{"compound": "Cu2MgSiSSe3", "space_group": "Cm", "method": "r²SCAN", "calculated density [g/cm^3]": 4.431, "average nearest-neighbor distance [Å]": 2.278, "a [Å]": 7.915, "unit-cell edge length b [Å]": 7.932, "cell length c [Å]": 6.629, "angle β between the conventional lattice vectors a and c [deg]": 126.1}
{"compound": "Mn-Pt compound Mn5Pt", "space_group": "Cmmm, no. 65", "method": "GGA-PBEsol", "maximum first-shell bond length around platinum [Å]": 2.591}
{"compound": "magnesium tungsten oxide", "space_group": "I41/a, no. 88", "method": "WC", "formation enthalpy [eV per atom]": -2.36, "experiment": "MgWO4 (P2/c): formation enthalpy -345.2 kcal/mol (298 K)"}
{"compound": "Ni3HgAlGa", "space_group": "Pmmm", "system": "-1% biaxial strain in the (001) plane", "method": "r²SCAN", "maximum first-shell bond length around gallium [Å]": 2.498, "relative change in the (001) interplanar spacing [%]": 1.242}
{"compound": "Pb3Be3S2Se4", "space_group": "Cm, no. 8", "system": "+1.5% uniaxial strain along [010], other dimensions held", "method": "PBEsol+D3(BJ)", "strain energy E_s [meV atom⁻¹]": 1.177, "σ (uniaxial, tension positive) [GPa]": 1.112}
{"compound": "InGa3Al2As2Sb4", "space_group": "P1, no. 1", "system": "-1% uniaxial strain along [010]", "method": "HSE", "calculated minimum direct band gap [eV]": 1.067, "strain energy E_s [meV atom⁻¹]": 0.696, "σ (uniaxial, tension positive) [GPa]": -0.856}
{"compound": "Na2Co2TeO6", "space_group": "C2/m, no. 12", "method": "r²SCAN+rVV10", "highest spin moment of any atom [Bohr magnetons]": 2.649, "experiment": "ordered moment 1.83 μB (for Co, 1.6 K, neutron powder diffraction)"}
{"compound": "alpha-tin monoselenide", "space_group": "Pnma, no. 62", "system": "+3.6% shear strain between [100] and [010]", "method": "HSE", "onset energy of strong light absorption (abs. coeff. 10/μm) [eV]": 1.767, "reflectivity R(λ = 589 nm) [%]": 46.25, "index of refraction at 589 nm": 4.975, "absorption index k at 589 nm": 1.152, "index of refraction at 193 nm": 1.226, "absorption index k at 193 nm": 2.467, "experiment": "unstrained SnSe (Pnma): refractive index 3.595 (long-wavelength limit, n infinity)"}
{"compound": "La3Te4 (lanthanum telluride)", "space_group": "I-43d, no. 220", "method": "LDA", "formation enthalpy [eV per atom]": -1.64}
{"compound": "Cs2NaIrCl6 (cesium sodium iridium chloride)", "space_group": "Fm-3m, no. 225", "method": "SevenNet-l3i5 (machine-learned potential)", "modulus of rigidity (Hill average) [GPa]": 9.79, "E_VRH [GPa]": 25.29, "C11 [GPa]": 32.83, "C12 [GPa]": 13.97, "C44 [GPa]": 10.04, "VRH Poisson's ratio": 0.292}
{"compound": "AsSeI", "space_group": "P-1", "system": "on the lattice of AsSI", "method": "AK13", "hole conductivity effective mass (directional harmonic mean) [m_e]": 0.766}
{"compound": "Pd-Co-Ni compound Pd2Co3Ni2", "space_group": "R3m, no. 160", "method": "MS0", "density of states within about 0.2 eV of the Fermi energy [states/eV per atom]": 0.791, "electron spin polarization in an energy window around E_F [%]": -55.83, "highest spin moment of any atom [Bohr magnetons]": 1.942}